Cs4PtCN2 (C2/m, No. 12)
functional: r2SCAN meta-GGA
volume: 34.8 Å³/atom

NbSeCl (P21/m, No. 11)
functional: r2SCAN+rVV10
volume: 22.4 Å³/atom

yttrium hydride oxide (Pnma, No. 62)
functional: r2SCAN meta-GGA
volume: 12.5 Å³/atom

PbFe2Te4 (C2/m, No. 12)
functional: r2SCAN+rVV10
volume: 30.8 Å³/atom

KMnHO (Cmce, No. 64)
functional: r2SCAN+rVV10
volume: 15.5 Å³/atom

SrCaRu2O6 (Pmc21, No. 26)
functional: r2SCAN meta-GGA
volume: 11.8 Å³/atom

Tl4Cu3F12 (P-1, No. 2)
functional: DFT (PBE)
volume: 17.1 Å³/atom

europium monoxide (Fm-3m, No. 225)
functional: HSE06 hybrid DFT
volume: 16.8 Å³/atom
lab value: volume 17.01 Å³/atom (diffraction)

TiIrGe (Pnma, No. 62)
functional: r2SCAN meta-GGA
volume: 15.2 Å³/atom

Ca2Pd2Ga (C2/c, No. 15)
functional: r2SCAN+rVV10
volume: 21.0 Å³/atom

RbCd3RhO5 (P2/m, No. 10)
functional: r2SCAN meta-GGA
volume: 13.4 Å³/atom

TlBa2NbO6 (R-3, No. 148)
functional: r2SCAN+rVV10
volume: 14.8 Å³/atom

PbNb3S6 (P63/mcm, No. 193)
functional: r2SCAN meta-GGA
volume: 22.0 Å³/atom

KNaFeO3 (C2/c, No. 15)
functional: r2SCAN+U
volume: 13.5 Å³/atom

potassium ferrate(V) (Pnma, No. 62)
functional: r2SCANh
volume: 16.7 Å³/atom
lab value: volume 17.15 Å³/atom (diffraction)

SrZnGe (P63/mmc, No. 194)
functional: r2SCAN meta-GGA
volume: 24.4 Å³/atom